Compound	Symmetry	Case	Method	Remark	Result	experiment
In4GaAl3P8	P1	-	HSE06	-	computed direct gap Eg^dir 2.36 eV	-
Ta2WRe4Al	I4/mmm	(112) surface	r2SCAN	-	specific surface energy 3.52 J m⁻²	-
TiO2(B)	-	(110) face	r²SCAN+rVV10	-	specific surface energy 0.94 J m⁻²	TiO2 (rutile, P42/mnm): mean surface energy 2.2 J/m² (calorimetry)
(11-2) Sc3C2 surface	C2/m	-	r2SCAN	-	WF 3.33 eV	-
Al31BiSb16As16	C2	spin-unpolarized	HSEsol	-	mass per unit volume 4.23 g/cm^3	-
Zn4AsS2Br	I-4	-	the study of doping limits (r²SCAN, against HSE06's band edges)	-	p-type Fermi-level pinning energy above the valence-band maximum 1.00 eV; E_CBM − E_pin for n-type doping 0.94 eV; doping limit (lesser of n-type and p-type) 0.94 eV	-
Bi17W3O34	P1	-	r²SCAN+U	the magnetic order is undecided	largest atomic magnetic moment 0.35 μB; net magnetization 0.01 T; energy advantage of parallel spin alignment over the best alternative arrangement 0.0 meV per magnetic atom	-
Hf5Te4	I4/m	-	r2SCAN	-	mass per unit volume 10.69 g/cm^3; E_compound − E_competing phases 27 meV/atom; cohesive energy (E_coh) 5.26 eV atom⁻¹; N(EF) 0.58 per eV per atom	-
Ca5CdWO6F6	P1	(111) surface	r2SCAN	-	specific surface energy 0.62 J m⁻²	-
Pr3SmPd2Sn2O14	C2/m	-	r2SCAN	4f moments left out	net magnetic moment μ 0.00 μB/atom	-
AlO(OH)	Pnma	-	r2SCAN	-	net magnetic moment μ 0.00 μB/atom	-
IrCu	P4/nmm	(001) surface	the study of adsorption in HSE06+D4 (starting from r²SCAN's structures)	on one of two sides that nearly tie	HSE06-D4 Ead of H -0.19 eV; difference in adsorption energies (H minus CO) at the HSE06-D4 level 0.97 eV	-
Zn75In4Cr25N104	P1	-	r2SCAN	-	net magnetic moment μ 0.00 μB/atom	-
delafossite AgInO2	R-3m	-	HSE06	-	computed energy gap 1.63 eV	optical gap 1.9 eV (optical onset)
NaScSi2O6	C2/c	(11-1) surface	r2SCAN	-	specific surface energy 1.01 J m⁻²	-
CaAlTaO5	P21/c	-	r2SCAN	-	formation energy per atom -3.33 eV atom⁻¹	-
chalcopyrite ZnSnP2	I-42d	-	DD-RSH-CAM with spin-orbit coupling	-	computed energy gap 1.72 eV	band gap 1.66 eV (chalcopyrite, at Γ)
(001) GeS2 surface	P42/nmc	-	r²SCAN+rVV10	-	specific surface energy 0.15 J m⁻²	-
CsY21Ni14Si14Cl14	P-3	-	r²SCAN+rVV10	-	mass per unit volume 3.97 g/cm^3; E_compound − E_competing phases -5 meV/atom; cohesive energy (E_coh) 5.28 eV atom⁻¹; N(EF) 0.25 per eV per atom	-
AlNbCl8	P41	-	r²SCAN+rVV10	-	B0 9 GPa	-
Mg4In4SnTe12	C2	-	r²SCAN+rVV10	-	rigidity modulus 13 GPa; Young's modulus 34 GPa	-
LaSn	Pnma	-	r2SCAN	-	rigidity modulus 34 GPa; Young's modulus 86 GPa	-
Sc3HfN	R-3m	-	r2SCAN	-	formation energy per atom -0.86 eV atom⁻¹	-
Lu8O11	Cc	-	r2SCAN	-	formation energy per atom -3.69 eV atom⁻¹	-